DFT results

crystal, space group, case, method, remark, calculated VBM–CBM gap [eV], experimental value
monoclinic Sn2Ge2STe3, #8, +1% biaxial strain in the (010) plane, PBEsol0, -, 1.4, -
rhombohedral MoTeSe, #160, -, GW (G0W0@PBE), -, 0.9, -
orthorhombic ordered Ge0.5Si0.5O2, #46, -, HSE06@PBE, -, 5.8, -
rhombohedral Li8HfO6, #148, at 2.5 GPa, HSE06@PBE, -, 7.4, -
MoW3Se6Te2, -, 2D form, PBE0@PBE, -, 2.5, -
quartz-type AlAsO4, -, +1.5% biaxial strain in the (0001) plane, PBE0@PBE, -, 6.7, -
cubic Sr4GeBr4, #215, -, HSE06, -, 0.6, -
tetragonal Co3Pt2Si10, #139, -1.5% biaxial strain in the (100) plane, r2SCAN, -, 0.0, -
rhombohedral ZrSi4CGe4, #160, -, PBEsol, -, 0.0, -
perovskite NaMgF3, #62, -, PBEsol, -, 6.9, -
CaMgNH, I41md, -, GW (G0W0@PBE), -, 2.6, -
cubic Ba2PbSnO6, #225, -, HSE06, -, 0.9, -
monoclinic CuH4BiO4, #10, -, PBE+D3(BJ), -, 0.0, -
w-BN, #186, -, PBE0+D4, -, 7.3, "BN (hexagonal (h-BN), P63/mmc): band gap 5.8 eV (reflection)"
tetragonal MgSn2ZnO4, #99, -, PBE0@PBE, -, 2.6, -
CrAlO2Cl2, Pmm2, -1.5% uniaxial strain along [010], HSE06, -, 3.5, -
trigonal ordered AlSe0.75S0.25, #156, on the lattice of Ga4Se3S, PBE0@PBE, -, 2.4, -
monoclinic InAlO3, #8, -, PBE, -, 2.1, -
rhombohedral MgIr4O8, #160, -, WC, -, 0.0, -
Hf2ZrSe6, P-3m1, -, PBE0, -, 1.5, -
cubic GeTe, Fm-3m, -, HSE06, "doubtful: the step to a band edge, which was taken from another method's bands, may not hold here", 0.4, "GeTe (distorted rock salt, R3m): band gap 0.6 eV"
BaSrHf2O6, P4/mmm, +6.75% shear strain between [001] and [110], r2SCAN, -, 3.9, -
TiGe, F-43m, -, GW (G0W0@PBEsol), "doubtful: the step to a band edge, which was taken from another method's bands, may not hold here", 0.4, -
VCrS4, P-6m2, -, rVV10, -, 0.0, -
tetragonal MnO, #119, -, PBE+U, -, 0.8, MnO (Fm-3m): band gap 3.6 eV
trigonal Mg3HgSTe3, #156, -, LDA, -, 0.5, -
rhombohedral Ta2CrC2, #166, spins alternating (11-20) planes, PW91, -, 0.0, -
CdZnSe2, Cm, -0.8% biaxial strain in the (001) plane, PBEsol, -, 0.8, "unstrained CdZnSe2 (alloy, F-43m): band gap 2.1 eV (experimental value quoted from Adachi's 2009 compilation)"
LaGa3Te4, I422, -, r2SCAN+rVV10, -, 0.0, -
tetragonal PbSnSeTe, #123, +2% uniaxial strain along [110], LDA, -, 0.0, -
orthorhombic Hf3Ni2Si3, #63, "+1.5% biaxial strain in the (001) plane, other dimensions held", PBE+SOC, -, 0.0, -
trigonal WMoS3Se, #156, +6.75% shear strain between [1-100] and [11-20], PBEsol0, -, 1.9, -